Computed values

rhombohedral ZrHf4N5 [#166] | PET-MAD-S 1.6 (machine-learned potential) | C44: 177.3 GPa | isotropic Poisson ratio (VRH): 0.255 | vL (polycrystal): 5.670 km/s | transverse acoustic velocity vT in polycrystalline form: 3.249 km/s | θD from elastic constants: 472.9 K
Cd5S2Se2Te [I-4m2] | Stillinger-Weber (force field) | C44: 35.45 GPa
HfZrIr6B [P4mm] | SevenNet-0 (machine-learned potential) | C44: 55.03 GPa
tetragonal Cr2HfN3 [#139] | MACE-MPA-0 (machine-learned potential) | C44: 43.77 GPa | isotropic Poisson ratio (VRH): 0.343 | vL (polycrystal): 5.421 km/s | transverse acoustic velocity vT in polycrystalline form: 2.650 km/s | θD from elastic constants: 409.4 K
LaYP2 [P4/mmm] | PET-MAD-S 1.6 (machine-learned potential) | C44: 41.10 GPa | isotropic Poisson ratio (VRH): 0.218 | vL (polycrystal): 5.617 km/s | transverse acoustic velocity vT in polycrystalline form: 3.374 km/s | θD from elastic constants: 377.9 K
tetragonal InPO4 [#141] | MACE-MPA-0+D3(BJ) (machine-learned potential) | C44: 71.84 GPa | isotropic Poisson ratio (VRH): 0.328 | vL (polycrystal): 6.843 km/s | transverse acoustic velocity vT in polycrystalline form: 3.465 km/s | θD from elastic constants: 516.7 K
tetragonal AlGa2P2As [#119], fixed In2AlP2As cell | MACE-MPA-0 (machine-learned potential) | C44: 40.35 GPa
trigonal AlRh [#156] | PET-OMat-S (machine-learned potential) | C44: 35.27 GPa | isotropic Poisson ratio (VRH): 0.315 | vL (polycrystal): 5.434 km/s | transverse acoustic velocity vT in polycrystalline form: 2.822 km/s | θD from elastic constants: 384.2 K
trigonal HfSiC2 [#156] | SevenNet-l3i5 (machine-learned potential) | C44: 25.81 GPa | isotropic Poisson ratio (VRH): 0.358 | vL (polycrystal): 5.725 km/s | transverse acoustic velocity vT in polycrystalline form: 2.693 km/s | θD from elastic constants: 381.0 K
InAl5P6 [P3m1] | GFN1-xTB (tight binding) | C44: 28.45 GPa | isotropic Poisson ratio (VRH): 0.304 | calculated Vickers hardness (empirical relation): 4.748 GPa | vL (polycrystal): 6.431 km/s | transverse acoustic velocity vT in polycrystalline form: 3.413 km/s | θD from elastic constants: 403.3 K
Pt | WC | C44: 73.87 GPa [experimental value: C44 76.5 GPa (fcc)]
Ti4HfCN4 [R3m] | PET-OMat-S (machine-learned potential) | C44: 171.4 GPa
rhombohedral In4P2AsSb [#160] | MACE-MPA-0 (machine-learned potential) | C44: 17.56 GPa | isotropic Poisson ratio (VRH): 0.330 | calculated Vickers hardness (empirical relation): 3.097 GPa | vL (polycrystal): 4.002 km/s | transverse acoustic velocity vT in polycrystalline form: 2.018 km/s | θD from elastic constants: 217.8 K
hexagonal Sn3Zr5 [#193] | r²SCAN | C44: 56.35 GPa | isotropic Poisson ratio (VRH): 0.271 | vL (polycrystal): 5.075 km/s | transverse acoustic velocity vT in polycrystalline form: 2.844 km/s | θD from elastic constants: 332.4 K
wurtzite HgTe, fixed CdTe cell | GGA-PBEsol | C44: 11.36 GPa | isotropic Poisson ratio (VRH): 0.362 | vL (polycrystal): 2.790 km/s | transverse acoustic velocity vT in polycrystalline form: 1.298 km/s | θD from elastic constants: 134.0 K [experimental value: unstrained HgTe (F-43m): Poisson's ratio 0.344 (isotropic average of measured elastic constants), longitudinal speed of sound 2.76 km/s (298 K), Debye temperature 138 K]
rhombohedral Pb3CaS2Se2 [#166] | PET-OMAD-S (machine-learned potential) | C44: 42.55 GPa
rutile-type SiO2 | SevenNet-0 (machine-learned potential) | C44: 214.9 GPa | isotropic Poisson ratio (VRH): 0.226 | vL (polycrystal): 11.91 km/s | transverse acoustic velocity vT in polycrystalline form: 7.082 km/s | θD from elastic constants: 1166 K [experimental value: C44 252 GPa (stishovite (rutile structure), 298 K), Poisson's ratio 0.204 (ultrasonic sound velocities), longitudinal speed of sound 11.92 km/s (stishovite, 300 K), transverse speed of sound 7.12 km/s (stishovite, polycrystal, 298 K, ultrasonic interferometry), Debye temperature 1183 K (single crystal, from elastic constants, mean sound speed from measured single-crystal elastic constants)]
B2 NiGa [Pm-3m] | GGA-PBEsol | C44: 93.17 GPa | isotropic Poisson ratio (VRH): 0.374
tetragonal GaKF4 [#119] | PET-MAD-S 1.6 (machine-learned potential) | C44: 15.93 GPa | isotropic Poisson ratio (VRH): 0.271 | vL (polycrystal): 3.856 km/s | transverse acoustic velocity vT in polycrystalline form: 2.160 km/s | θD from elastic constants: 285.8 K
tetragonal RuMoTi2 [#123] | MACE-MPA-0 (machine-learned potential) | C44: 38.38 GPa | isotropic Poisson ratio (VRH): 0.350 | vL (polycrystal): 5.545 km/s | transverse acoustic velocity vT in polycrystalline form: 2.666 km/s | θD from elastic constants: 359.9 K
tetragonal BiTaK2O6 [#123] | MACE-MPA-0 (machine-learned potential) | C44: 60.26 GPa | isotropic Poisson ratio (VRH): 0.209 | vL (polycrystal): 5.761 km/s | transverse acoustic velocity vT in polycrystalline form: 3.495 km/s | θD from elastic constants: 473.9 K
wurtzite GaAs | GFN1-xTB (tight binding) | C44: 20.31 GPa
hexagonal SnInNa2 [#194] | MACE-MPA-0 (machine-learned potential) | C44: 5.01 GPa | isotropic Poisson ratio (VRH): 0.412
cubic Sn2Ir [#225] | LDA | C44: 33.33 GPa